tetragonal GdCo2Ni2B4 (space group P42mc, No. 105); DFT (r2SCAN); volume: 10 Å^3/atom
HgPdF6 (space group R-3); r²SCAN+rVV10; volume: 13 Å^3/atom
monoclinic AgTiF5 (space group C2, No. 5); DFT (r2SCAN); volume: 16 Å^3/atom
Ag3PS4 (space group C2); r²SCAN+rVV10; volume: 21 Å^3/atom; vs expt.: Ag3PS4 (Pmn21): volume = 21.32 Å³/atom (diffraction)
cubic LiCu3ZrS4 (space group P-43m, No. 215); DFT (r2SCAN); volume: 19 Å^3/atom
NbCoGe (space group P4/nmm); DFT (r2SCAN); volume: 14 Å^3/atom
orthorhombic RbCu2IBr2 (space group Cmcm, No. 63); r²SCAN+rVV10; volume: 29 Å^3/atom
cubic KHg2TaF6 (space group Fm-3m, No. 225); DFT (r2SCAN); volume: 21 Å^3/atom
monoclinic NaAgBi2Te4 (space group P2/m, No. 10); r²SCAN+rVV10; volume: 30 Å^3/atom
hexagonal PaNiGa (space group P-62m, No. 189); DFT (r2SCAN); volume: 17 Å^3/atom
Hf4CoZn3 (space group Im-3m); DFT (r2SCAN); volume: 17 Å^3/atom
Ba5Pb11F32 (space group Pm); PBE0; volume: 17 Å^3/atom
cubic Cs2InGaBr6 (space group Fm-3m, No. 225); rev-vdW-DF2; volume: 35 Å^3/atom
trigonal DyMg8 (space group P-3m1, No. 164); DFT (PBE); volume: 24 Å^3/atom
rhombohedral NaAuF2 (space group R-3m, No. 166); hybrid DFT (HSE06); volume: 16 Å^3/atom
LiNiSe2 (space group P-3m1); r²SCAN+rVV10; volume: 17 Å^3/atom